Computed values

According to hybrid DFT (HSE06), Sc3Cu2Cd (space group P4/mmm) has a density of states within about 0.2 eV of the Fermi level of 0.477 states/eV per atom, a shear modulus (Hill average) of 40.79 GPa, a Young's modulus (Hill average) of 104.8 GPa, an elastic constant C11 of 121.2 GPa, an elastic constant C12 of 54.90 GPa and an elastic constant C13 of 68.17 GPa.
At the hybrid DFT (HSE06) level, Mn2CrSiS6 (space group R3) shows a density of states within about 0.2 eV of the Fermi level of 0.209 states/eV per atom, a spin polarisation near the Fermi level of 100 % and a largest spin moment on one atom of 4.340 μB.
At the PBEsol+SOC level, UPSe (space group P4/nmm, #129) (remark: doubtful) shows a density of states within about 0.2 eV of the Fermi level of 1.556 states/eV per atom, a largest spin moment on one atom of 1.464 μB and a largest orbital moment on one atom, in size of 1.983 μB. Measurements on it find an ordered moment of 1.35 μB (for U, 4 K, neutron powder diffraction).
According to rev-vdW-DF2, GeSe2 (space group R-3m, #166) has a density of states within about 0.2 eV of the Fermi level of 0.492 states/eV per atom and a mean Fermi velocity of 3.456 10⁵ m/s.
According to DFT-PBEsol, Zr4PtCu (space group I422, #97) (-1% (100) biaxial strain) has a density of states within about 0.2 eV of the Fermi level of 1.064 states/eV per atom, an energy relative to the unstrained cell of 2.036 meV/atom and a mean in-plane stress, positive in tension of -1.678 GPa.
At the hybrid DFT (HSE06) level, Y2WMoSi2C (space group Cm, #8) (uniaxially strained by -1% along [001]) shows a density of states within about 0.2 eV of the Fermi level of 0.147 states/eV per atom.
According to r2SCAN+rVV10, ordered Cd2PdGa0.5Al0.5 (space group P-6m2, #187) (+1.2% (0001) biaxial strain) has a density of states within about 0.2 eV of the Fermi level of 0.225 states/eV per atom.
According to DFT (r2SCAN), YPtAlGe (space group Cmcm, #63) (-1.5% (001) biaxial strain) has a density of states within about 0.2 eV of the Fermi level of 0.452 states/eV per atom.
According to DFT-PBEsol, IrPt4Al5 (space group P4/mmm, #123) (in the unit cell of IrCo4Al5) has a density of states within about 0.2 eV of the Fermi level of 0.314 states/eV per atom, an elastic constant C11 of 464.9 GPa, an elastic constant C12 of 441.6 GPa, an elastic constant C13 of 475.6 GPa, an elastic constant C33 of 450.6 GPa and an elastic constant C44 of 202.7 GPa.
At the BEEF-vdW level, Mg3AlSn4 (space group Pmmm, #47) shows a density of states within about 0.2 eV of the Fermi level of 0.457 states/eV per atom.
According to LAK, ordered Mg0.625Hg0.375 (space group Cmmm, #65) has a density of states within about 0.2 eV of the Fermi level of 0.299 states/eV per atom.
According to SG4, RuNiAu5Al (space group Pmm2, #25) has a density of states within about 0.2 eV of the Fermi level of 0.864 states/eV per atom.
According to DFT (r2SCAN), Zr2HgGa (space group P4/mmm, #123) has a density of states within about 0.2 eV of the Fermi level of 0.700 states/eV per atom and a mean Fermi velocity of 4.310 10⁵ m/s.
At the hybrid DFT (HSE06) level, Ti6PdPt (space group Pm-3, #200) shows a density of states within about 0.2 eV of the Fermi level of 0.644 states/eV per atom.
At the DFT-PBEsol level, BeAu2GeO4 (space group I-4, #82) shows a density of states within about 0.2 eV of the Fermi level of 0.441 states/eV per atom.
At the PBEsol+U level, Ag4NpO5 (space group I4/m, #87) shows a density of states within about 0.2 eV of the Fermi level of 0.108 states/eV per atom.
At the hybrid DFT (HSE06) level, Cr2B (space group I4/mcm) (+2% uniaxial strain along [001]) shows a density of states within about 0.2 eV of the Fermi level of 0.392 states/eV per atom, an energy relative to the unstrained cell of 4.957 meV/atom and a uniaxial stress, positive in tension of 8.232 GPa.
According to DFT-PBEsol, Y3Pd2In3 (space group P-62m, #189) (-0.8% (0001) biaxial strain) has a density of states within about 0.2 eV of the Fermi level of 0.617 states/eV per atom, an energy relative to the unstrained cell of 1.260 meV/atom and a mean in-plane stress, positive in tension of -0.982 GPa.
At the DFT-PBEsol level, Mg7Bi2 (space group P-31m) (on the lattice of In7Bi2) (remark: doubtful) shows a density of states within about 0.2 eV of the Fermi level of 0.617 states/eV per atom.
At the DFT (r2SCAN) level, AgPtIn3 (space group P2/m) shows a density of states within about 0.2 eV of the Fermi level of 0.245 states/eV per atom.
According to DFT (LDA), IrPd3 (space group Pm-3m, #221) has a density of states within about 0.2 eV of the Fermi level of 1.325 states/eV per atom.
According to OFR2, Ca2Ir4InGe3 (space group P-4m2, #115) (uniaxial strain ∥ [001]: -3.6%, transverse dimensions constant) (remark: doubtful) has a density of states within about 0.2 eV of the Fermi level of 0.427 states/eV per atom.
At the DFT-PBEsol level, W2Ru5 (space group R-3m, #166) shows a density of states within about 0.2 eV of the Fermi level of 1.106 states/eV per atom, a shear modulus (Hill average) of 157.2 GPa, a Young's modulus (Hill average) of 406.4 GPa, an elastic constant C11 of 555.8 GPa, an elastic constant C12 of 224.9 GPa and an elastic constant C13 of 189.6 GPa.
At the r2SCAN+rVV10 level, Cr3Mo3Ge2 (space group R32, #155) shows a density of states within about 0.2 eV of the Fermi level of 0.636 states/eV per atom.
At the DFT (LDA) level, TaWCo4Al2 (space group P4/mmm, #123) shows a density of states within about 0.2 eV of the Fermi level of 0.997 states/eV per atom, a spin polarisation near the Fermi level of -30.73 % and a largest spin moment on one atom of 0.714 μB.
According to TPSS, NbAg4 (space group I4/m, #87) has a density of states within about 0.2 eV of the Fermi level of 1.005 states/eV per atom.
According to rSCAN, WPt5 (space group P4/mmm, #123) (under 20 GPa pressure) has a density of states within about 0.2 eV of the Fermi level of 1.045 states/eV per atom.
According to DFT (r2SCAN), Sc4PSe3 (space group I4/mmm, #139) (in the unit cell of Sc4AsSe3) has a density of states within about 0.2 eV of the Fermi level of 0.432 states/eV per atom, a shear modulus (Hill average) of 51.09 GPa, a Young's modulus (Hill average) of 126.7 GPa, an elastic constant C11 of 192.0 GPa, an elastic constant C12 of 29.62 GPa and an elastic constant C13 of 31.98 GPa.
At the DFT-PBEsol level, Ga3Ge2 (space group R-3m) (on the lattice of Ga3Sn2) shows a density of states within about 0.2 eV of the Fermi level of 0.510 states/eV per atom.
According to DFT-PBEsol, SrHg2InBi (space group C2/m, #12) (+2% (010) biaxial strain) has a density of states within about 0.2 eV of the Fermi level of 0.307 states/eV per atom and a mean in-plane stress, positive in tension of 0.687 GPa.
According to DFT (r2SCAN), NbSi4C5 (space group R3m) has a density of states within about 0.2 eV of the Fermi level of 0.320 states/eV per atom.
According to DFT-PBEsol, PtCu5 (space group P2/m, #10) has a density of states within about 0.2 eV of the Fermi level of 0.323 states/eV per atom, a shear modulus (Hill average) of 64.41 GPa, a Young's modulus (Hill average) of 173.3 GPa, a Poisson's ratio (Hill average) of 0.345, a longitudinal speed of sound in a polycrystal of 4.819 km/s and a transverse speed of sound in a polycrystal of 2.341 km/s.